DFT-LDA predicts that tetragonal SrPd2As2 in I4/mmm, no. 139 (at 8 GPa) has an a-axis length of 4.211 Å, a c of 9.996 Å, a ρ of 8.439 g/cc, a mean nearest-neighbour (NN) spacing of 2.598 Å, a shortest Pd nearest-neighbour distance of 2.469 Å and a maximum first-shell Pd–neighbour separation r_max of 2.469 Å. Experimentally, SrPd2As2 (ThCr2Si2-type, collapsed tetragonal, I4/mmm) at ambient pressure has a = 4.376, c = 10.167 Å (powder XRD).

DFT (PBEsol) predicts that anhydrite (calcium sulphate) in Cmcm, no. 63 (remark: without LO-TO splitting) has a top zone-centre optical mode of 1102 1/cm. When it is measured, the highest zone-centre phonon is 1160 cm⁻¹ (Raman).

MACE-MPA-0 (machine-learned potential) predicts that trigonal MgCd3Zn2O6 in P3m1, no. 156 has a volume of 15 Å^3/atom.

MACE-MPA-0 (machine-learned potential) gives MnRh6Co in P-6m2 (-2.4% uniaxial strain along [1-100]) an E_strained − E_unstrained of 8.299 meV per atom and a uniaxial tensile stress (negative in compression) of -8.253 GPa.

PBE+D3 predicts that SnGeN2 in Ima2 (+1% biaxial strain in the (001) plane) has a calculated bandgap energy of 0.7 eV.

SCAN predicts that CsCl-type MgPd has an enthalpy of formation of -0.8 eV/atom.

PET-OMat-S (machine-learned potential) gives rhombohedral IrCoNiPdSi8 in R3m, no. 160 a shear modulus (VRH average) of 38.83 GPa, an E_VRH of 107.3 GPa, an elastic modulus C11 of 206.0 GPa, an elastic modulus C12 of 123.0 GPa, an elastic modulus C13 of 125.3 GPa and an elastic modulus C33 of 200.5 GPa.

PET-OMat-S (machine-learned potential) predicts that 3R-copper indium oxide (-1% biaxial strain in the (0001) plane) has a lowest q = 0 optical phonon frequency ν_opt (minus sign if imaginary) of 122.2 1/cm.

DFT (PBE) predicts that rhombohedral LiAgCl2 in R-3m, no. 166 (-3% uniaxial strain along [0001]) has a calculated bandgap energy of 2.5 eV.

GW (G₀W₀@PBE) gives trigonal ordered Al0.5Ga0.5N in P3m1, no. 156 a calculated bandgap energy of 4.1 eV.

PET-OMat-S (machine-learned potential) gives tetragonal Ba2VNiO6 in P4/mmm, no. 123 a bulk modulus B0 of 109 GPa.

DFT-LDA predicts that orthorhombic NiRu2 in Immm, no. 71 (remark: without LO-TO splitting) has a top zone-centre optical mode of 264 1/cm.

DFT (PBE) gives Co2Ag2Cd9 in Fmm2 a max. atomic spin moment ms of 1.610 μ_B.

DFT (PBEsol) gives trigonal ordered Mg0.5Hg0.5O in P3m1, no. 156 a ρ of 7.462 g/cc, a mean nearest-neighbour (NN) spacing of 2.026 Å, an a-axis length of 3.367 Å, a c of 5.823 Å and a mean bond length between the O site and its 4 nearest neighbours of 2.119 Å.

DFT-LDA gives rhombohedral KAsF6 in R-3 a calculated Eg (direct) of 4.773 eV.

MACE-MPA-0 (machine-learned potential) gives hexagonal copper scandium oxide in P63/mmc, no. 194 (on the lattice of CuInO2) an elastic modulus C44 of 25.54 GPa, a Poisson's ratio (Voigt–Reuss–Hill average) of 0.288, a longitudinal sound velocity vl (polycrystalline) of 5.892 km/s, an aggregate shear-wave velocity VS of 3.217 km/s and a Debye temperature from elastic wave velocities of 439.1 K.

DFT (PBEsol) gives karrooite (magnesium dititanate) in Cmcm, no. 63 (+6.75% shear strain between [010] and [001]) a calculated Eg (direct) of 2.815 eV. As measured, unstrained MgTi2O5 (Cmcm) has a band gap of 3.6 eV (298 K).

DFT (PBE) gives trigonal GaAl2N3 in P-3m1, no. 164 (+2.4% biaxial strain in the (0001) plane) an E_strained − E_unstrained of 19.25 meV per atom and an average in-plane normal stress (+ tensile, − compressive) of 13.89 GPa.

PET-OMat-S (machine-learned potential) predicts that monoclinic TaNbCN in Cm, no. 8 (Cm order with 62% unlike pairs) has a volume of 11 Å^3/atom.

revPBE predicts that orthorhombic BaPbTiSnO6 in Aem2, no. 39 (remark: doubtful: it includes the strain energy of another functional's geometry) has a ΔE vs. Imm2 order of 1.170 meV per atom.

DFT (PBEsol) gives ZrSi4C5 in I-4 a volume of 11 Å^3/atom.

DFT (PBEsol) predicts that wurtzite indium(III) nitride (remark: without LO-TO splitting) has a top zone-centre optical mode of 562 1/cm. Experimentally, InN (F-43m) has a highest zone-centre phonon of 457 cm⁻¹ (film, Raman scattering).

PBE+D3(BJ) predicts that MgSiN2 in R3m has a low-frequency dielectric constant of 9. In experiments on MgSiN2 (Pna21), the static permittivity is 9.5 (powder).

MACE-MPA-0 (machine-learned potential) gives monoclinic Ti2HfO5 in Cm, no. 8 (-1.2% biaxial strain in the (001) plane) an E_strained − E_unstrained of 1.319 meV per atom and an average in-plane normal stress (+ tensile, − compressive) of -1.374 GPa.

DFT (PBEsol) predicts that orthorhombic Li2CoCl4 in Cmmm, no. 65 (+1.5% uniaxial strain along [010], other dimensions held) has a mean nearest-neighbour (NN) spacing of 2.444 Å, a shortest Co nearest-neighbour distance of 2.409 Å and a maximum first-shell Co–neighbour separation r_max of 2.412 Å.

PBE+D3(BJ) gives trigonal platinum diphosphide in P-3m1, no. 164 a volume of 14 Å^3/atom. Measurements on PtP2 (Pa-3) find a volume of 15.40 Å³/atom (diffraction).

MACE-MPA-0 (machine-learned potential) predicts that rhombohedral lithium metaarsenite in R-3m, no. 166 has an enthalpy of formation of -1.3 eV/atom.

DFT (PBE) predicts that orthorhombic tantala in Cmmm, no. 65 (+1.5% biaxial strain in the (001) plane) has a calculated bandgap energy of 2.1 eV. In the lab, Ta2O5 (phase not stated) shows a band gap of 4.0 eV (n-type).

DFT-LDA gives a two-dimensional structure of potassium iodide an ionization potential of 5.8 eV.

DFT (PBEsol) predicts that rhombohedral Y2Zn17 in R-3m, no. 166 (+1.2% uniaxial strain along [0001]) has an average transverse strain of -0.232 %.

GFN1-xTB (tight binding) gives a two-dimensional structure of niobium diselenide (+0.75% biaxial strain in its plane) a calculated bandgap energy of 0.0 eV.

DFT (PBEsol) gives orthorhombic Ba2PdH6 in Cmce, no. 64 a volume of 14 Å^3/atom.